First-principles data

Formula; Space group; System; Method; Remark; Result; experimental value
Mo2TaSe2Te4; P3m1, no. 156; -; r2SCAN+rVV10; -; volume 25.3 Å3/atom; -
N2O; Pnma, no. 62; pressure: 2 GPa; HSE06+D3; doubtful; reciprocal of the direction-averaged inverse hole effective mass 3.280 mₑ; -
Ti3C2Si; P63/mmc; at 1.5 GPa; r²SCAN; -; "lattice parameter a 3.059 Å; c-axis lattice parameter 17.64 Å; ρ_calc 4.546 g/cc; average nearest-neighbor distance ⟨d_NN⟩ 2.200 Å; minimum distance from Si to its nearest neighbors 2.688 Å; maximum first-shell Si–neighbour separation r_max 2.688 Å"; "Ti3C2Si (312 MAX phase, hexagonal, P63/mmc) at ambient pressure: a = 3.067, c = 17.672 Å (300 K, powder XRD); Ti3C2Si (P63/mmc) at ambient pressure: density 4.51 g/cm³"
Cu; Fm-3m; -; BEEF-vdW; -; "average DOS within approximately ±0.2 eV of the Fermi level 0.300 states/eV per atom; mean magnitude of the group velocity on the Fermi surface 11.16 10⁵ m/s; arithmetic mean of the Voigt and Reuss shear moduli 46.53 GPa; VRH Young's modulus 123.8 GPa; C11 153.8 GPa; C12 106.1 GPa"; shear modulus 46 GPa (99.90% pure), Young's modulus 123 GPa (approximate), C11 168.4 GPa (cubic, single crystal, 298 K), C12 121 GPa (fcc, single crystal)
Ca2SnTe3; P-3m1, no. 164; -; SCAN; -; electron effective mass m* 0.25 mₑ; -
Nb7Pt; R-3m, no. 166; -; r²SCAN; -; "lattice parameter a 9.324 Å; c-axis lattice parameter 11.19 Å; ρ_calc 9.999 g/cc; average nearest-neighbor distance ⟨d_NN⟩ 2.777 Å"; -
MgVBr6; R-3, no. 148; (0001) biaxial strain, ε = -1.5%; PBEsol; -; net magnetic moment μ 0.12 μB/atom; -
La2AsSb; P4/mmm, no. 123; -; PET-OMAD-S (machine-learned potential); -; relative energy vs. R-3m ordering 41.58 meV/atom; -